Computed values

* FeNb11 in No. 71: r2SCAN volume 17.3 Å³ per atom
* GaAl5N5Sb in R3: SG4 electron effective mass 0.19 electron masses
* NbIr2Al in Fm-3m: LDA density of states within about 0.2 eV of the Fermi level 1.420 states/eV per atom, mean Fermi velocity 2.331 10⁵ m/s
* RbLiZnS2 in C2/c: rVV10 (remark: doubtful: it includes the strain energy of another functional's geometry) formation energy -1.23 eV per atom
* ZrGa2-type Al2Ti, +6.75% shear, axes [100] and [001]: EAM (force field) lowest optical phonon at the zone centre (negative if imaginary) 197.0 cm⁻¹
* PtPdTiTe3Se3 in No. 146: optB88-vdW formation energy -0.51 eV per atom
* Cu3Au-type Pt3Mn, biaxially strained by +1% in the (111) plane: r2SCAN lowest optical phonon at the zone centre (negative if imaginary) 113.6 cm⁻¹
* WHfO4 in Imm2, on the lattice of WTiO4: PBEsol density of states within about 0.2 eV of the Fermi level 0.248 states/eV per atom
* Ge3TiO8 in No. 47: r2SCAN volume 9.6 Å³ per atom
* orthorhombic tridymite (SiO2) in No. 20, [001] axis strained by -3%, remaining dimensions unchanged: PBEsol calculated smallest direct gap 5.639 eV; vs experimental value: unstrained SiO2 (P42/mnm): optical gap 8.75 eV (single crystal, 290 K, optical absorption threshold)
* BaSrGe4P4 in P2/m: HSE06 (remark: doubtful: it includes the strain energy of another functional's geometry) formation energy -0.41 eV per atom
* BiAgOTe in No. 67, P = 1.5 GPa: PBEsol volume 20.9 Å³ per atom